Computed values

In experiments on Li2SiO3 (Cmc21), the formation enthalpy is -1649.5 kJ/mol (orthorhombic, 298.15 K). rVV10 predicts that dilithium metasilicate [No. 36] has a formation energy of -2.68 eV/atom. Measurements on Cs2SnI6 (Fm-3m) find a = 11.628 Å (cubic, powder, 298 K, XRD Rietveld refinement). HSE06+D3 predicts that Cs2SnI6 [Fm-3m] has a lattice constant a of 11.464 Å. PBE0 gives Li₂ZnGe [No. 216] a calculated band gap of 0.93 eV. Experimentally, PbCuAsS3 (Pmn21) has a = 7.636, b = 8.081, c = 8.747 Å (diffraction, on the paper's own axes). revPBE+D3 predicts that seligmannite (PbCuAsS₃) has a lattice constant a of 7.587 Å, a lattice constant b of 7.933 Å and a lattice constant c of 8.481 Å. DFT-LDA predicts that jeppeite (potassium hexatitanate) [No. 12] has a lattice constant a of 15.327 Å, a lattice constant b of 3.743 Å, a lattice constant c of 9.022 Å and a cell angle β of 99.38 degrees. revPBE+D3 gives YAu₃ [No. 59] a lattice constant a of 4.952 Å, a lattice constant b of 6.035 Å and a lattice constant c of 5.097 Å. As measured, Ba2Cu3O4Cl2 (I4/mmm) has an ordered moment of 0.58 μB (for Cu, 5 K, neutron powder diffraction). DFT (PBEsol) predicts that Ba₂Cu₃O₄Cl₂ [No. 139] has a spin moment of Cu of 0.40 μB. In the lab, ZrB12 (Fm-3m) shows a volume of 7.81 Å³/atom (140 K, diffraction). SCAN gives zirconium dodecaboride [No. 225] a volume of 7.7 Å³/atom.